{"compound": "tetragonal FeV2O4(110) slab", "method": "r²SCAN", "work function φ [eV]": 3.4}
{"compound": "1T'''-MoS2", "method": "r2SCAN+rVV10", "mean atomic volume [A^3/atom]": 18, "expt.": "MoS2 (R3m): volume = 17.73 Å³/atom (diffraction)"}